Simulation summary

crystal; space group; system; method; volume [Å^3/atom]; observed
CuAu-ordered GaAlN2; P-4m2; -; PBE; 11.2; -
Zn2SSe; P-4m2, tetragonal; (001) plane strained biaxially by -1%; LDA; 20.0; -
TiCd intermetallic; P4/nmm, tetragonal; -; vdW-DF-C09; 18.2; volume 18.88 Å³/atom (diffraction)
VP2 (vanadium diphosphide); P6/mmm, hexagonal; -; PBE; 13.2; -
cubic magnesium silicide; -; uniaxially strained by +2% along [111]; PBEsol; 21.4; unstrained Mg2Si (Fm-3m): volume 21.34 Å³/atom (diffraction)
zinc-blende ZnSe; F-43m, cubic; uniaxially strained by +1% along [111]; MACE-MPA-0 (machine-learned potential); 23.9; unstrained ZnSe (F-43m): volume 22.55 Å³/atom (diffraction)
TaSiC2; P-6m2; -; PBE; 12.0; -
B3 zinc oxide; -; -; PET-OMat-S (machine-learned potential); 12.4; ZnO (P63mc): volume 11.80 Å³/atom (diffraction)
fluorite-type CoSi2; Fm-3m; at 15 GPa; vdW-DF-cx; 11.9; CoSi2 (Fm-3m) at ambient pressure: volume 12.87 Å³/atom (diffraction)
zinc-blende gallium phosphide; -; (001) plane strained biaxially by +1.6%; GFN1-xTB (tight binding); 22.9; unstrained GaP (F-43m): volume 20.24 Å³/atom (diffraction)
delafossite ScCuO2; R-3m; -; rigid-ion Morse (force field); 12.7; volume 12.75 Å³/atom (diffraction)
D022 NbAl3; I4/mmm; -; PBE+rVV10L; 15.9; -
zinc-blende ZnS; -; -; PBEsol; 19.2; volume 20.51 Å³/atom (diffraction)
CaPbSe2; P4/mmm; -; PBEsol; 27.1; -
fcc aluminum; -; -; AM05; 15.9; volume 16.60 Å³/atom (diffraction)
InB2N2P; P3m1; -; PBEsol; 11.0; -
gray tin (tin); -; at a pressure of 6 GPa; r2SCAN; 31.8; Sn (Fd-3m) at ambient pressure: volume 34.19 Å³/atom (diffraction)
pyrite-type osmium ditelluride; -; -; MS2; 21.6; volume 21.81 Å³/atom (diffraction)
nitratine (NaNO3); R-3c; at 7.5 GPa; MACE-MPA-0 (machine-learned potential); 11.2; NaNO3 (R-3c) at ambient pressure: volume 12.28 Å³/atom (diffraction)
3C-SiC; F-43m; +1.5% uniaxial strain along [111]; Vashishta (force field); 10.4; unstrained SiC (F-43m): volume 10.35 Å³/atom (diffraction)
ZB gallium arsenide; -; -; PBE; 23.7; volume 22.59 Å³/atom (diffraction)
3C-silver; -; -; CHGNet 0.3.0 (machine-learned potential); 18.0; volume 17.05 Å³/atom (293 K, diffraction)
nickeline (nickel arsenide); -; at a pressure of 2 GPa; PBEsol; 13.7; NiAs (P63/mmc) at ambient pressure: volume 14.07 Å³/atom (diffraction)
hexagonal-diamond Ge; P63/mmc; -; r2SCAN; 22.8; Ge (Fd-3m): volume 22.63 Å³/atom (298 K, diffraction)
rhombohedral lanthanum aluminate; R-3c, rhombohedral; at a pressure of 3 GPa; PET-OMAD-S (machine-learned potential); 10.8; LaAlO3 (R-3c) at ambient pressure: volume 11.05 Å³/atom (diffraction)
WNbMo2 intermetallic; Fm-3m, cubic; -; PBEsol; 15.9; -
Ti2VCN2; I4mm, tetragonal; -; PBEsol; 9.2; -
B1 calcium telluride; -; -; PET-OMAD-S (machine-learned potential); 31.1; volume 31.93 Å³/atom (diffraction)
Li3Sb (lithium antimonide); Fm-3m, cubic; -; r2SCAN; 17.5; volume 17.64 Å³/atom (diffraction)
zinc-blende SiGe; -; (001) plane strained biaxially by -0.8%; GFN1-xTB (tight binding); 23.0; -
CsCl-type YTl; Pm-3m; -; PBE; 27.5; volume 26.39 Å³/atom (diffraction)
Zr2Si (dizirconium silicide); I4/mcm, tetragonal; -; PBE; 19.4; volume 19.29 Å³/atom (diffraction)